Calculated properties

SrTh₂O₄(O₂) in P6₃/mmc
functional: r²SCAN
net magnetization: 0.00 μB/atom

KTe in P6₃/mmc
functional: HSE06
V/N: 42.8 Å³ per atom
observed: volume = 42.70 Å³/atom (diffraction)

Fr3AlCl6 in R-3c
functional: r²SCAN+rVV10
net magnetization: 0.00 μB/atom

FeF3 in Im-3
functional: r²SCAN
density ρ: 3.51 g/cm³
E_hull (compound itself excluded from the hull): -255 meV per atom
cohesion energy: 4.44 eV per atom
observed: FeF3 (R-3c): cohesive energy = 4.25 eV per atom (heats of formation); FeF3 (hexagonal): density = 3.52 g/cm³

ZrTiGe in P4/nmm, treated as non-magnetic
functional: r²SCAN
density ρ: 6.46 g/cm³
cohesion energy: 5.56 eV per atom
D(EF): 0.81 per eV per atom

Li₂FeO₃ in C2/m, double counting: following, kelvin: 600
functional: PBEsol+DMFT at 600 K with no U on the anions
magnetic-ion PDOS normalized to the total DOS at the poorer DMFT gap edge (0 when the gap is absent or determined by a wide band): 48 %

CdFeF₄ in I4₁md
functional: r²SCAN+U
net magnetization: 0.00 μB/atom

PbC₆Cl₂ in R-3m
functional: r²SCAN+rVV10
ΔHf: -0.44 eV per atom

MgMn₂As₂ in P-3m1, double counting: following, kelvin: 600
functional: PBEsol+DMFT at 600 K
magnetic-ion PDOS normalized to the total DOS at the poorer DMFT gap edge (0 when the gap is absent or determined by a wide band): 43 %

TbNiIn₂ in Cmcm
functional: PBE
V/N: 21.1 Å³ per atom

Mn₃Pd₂F₁₀ in P4₂/mnm, double counting: following, kelvin: 600
functional: PBEsol+DMFT at 600 K with no U on the anions
magnetic-ion PDOS normalized to the total DOS at the poorer DMFT gap edge (0 when the gap is absent or determined by a wide band): 47 %

CrNiSi in Pnma
functional: r²SCAN
maximum local moment m_max: 2.89 Bohr magnetons
absolute spin polarisation at the Fermi level: 0.0 %

CePtBi in P6₃mc
functional: r²SCAN
calculated band-gap energy: 0.00 eV

Ca₅SnSb₂ in Pnma, treated as non-magnetic
functional: r²SCAN+rVV10
V/N: 31.8 Å³ per atom

Pa₂Ru₃Os₃B₄ in P6/mmm
functional: r²SCAN
remark: the magnetic order is undecided
net magnetization: 0.09 μB/atom

Ru2OsRh2Ir3 in Cmmm
functional: PBE
ΔHf: 0.01 eV per atom

Ca₄MnO₅ in Immm
functional: r²SCAN+U
net magnetization: 0.00 μB/atom

LiSi₂BN₄ in Pmc2₁
functional: r²SCAN
net magnetization: 0.00 μB/atom

ZrNi₂ in Fd-3m
functional: r²SCAN
ΔHf: -0.39 eV per atom

Sr2ScOsO6 in I4/m
functional: PBE
maximum local moment m_max: 1.20 Bohr magnetons
spontaneous magnetization: 0.00 T
absolute spin polarisation at the Fermi level: 0.0 %
energetic preference for ferromagnetism over the lowest-lying alternative ordering: -131 meV per magnetic atom
observed: Sr2ScOsO6 (P21/c): ordered moment = 1.6 μB (powder, for Os, neutron diffraction)

V₂BO₄ in Fd-3m
functional: r²SCAN+U
spin polarisation of the current along its most favourable direction: 67 %
maximum altermagnetic splitting ΔE_max: 1.55 eV
average altermagnetic spin splitting: 0.066 eV
E(lowest non-altermagnetic order) − E(lowest altermagnetic order): 99.2 meV per magnetic atom

CsInI₄ in I4₁
functional: PBE
net magnetization: 0.00 μB/atom

K₂UTcO₆ in P4/mmm
functional: r²SCAN
ΔHf: -2.44 eV per atom

ordered Cd₀.₅Zn₀.₅Cl₂ in I-4
functional: r²SCAN+rVV10
calculated band-gap energy: 4.00 eV

MgTa₃C₄ in R-3m
functional: PBEsol
density ρ: 11.45 g/cm³
D(EF): 0.29 per eV per atom

SrHgF₂ in R-3m
functional: HSE06
net magnetization: 0.00 μB/atom

ScCoSn in P42/mmc
functional: r²SCAN
net magnetization: 0.00 μB/atom

V₂O₃F₃ in P1
functional: r²SCAN+U
density ρ: 3.45 g/cm³
E_hull (compound itself excluded from the hull): 17 meV per atom

CsAgBr₂ in Cmcm
functional: r²SCAN+rVV10
calculated minimum direct band gap: 2.96 eV

BaMgSiS₄ in I-4
functional: HSE06
calculated band-gap energy: 3.96 eV

ordered Na₀.₈Li₀.₂I in Immm
functional: r²SCAN+rVV10
density ρ: 3.86 g/cm³
E_hull (compound itself excluded from the hull): 7 meV per atom
cohesion energy: 2.79 eV per atom

Na₅InSe₄ in I222
functional: r²SCAN+rVV10
density ρ: 3.32 g/cm³
E_hull (compound itself excluded from the hull): 46 meV per atom
cohesion energy: 3.04 eV per atom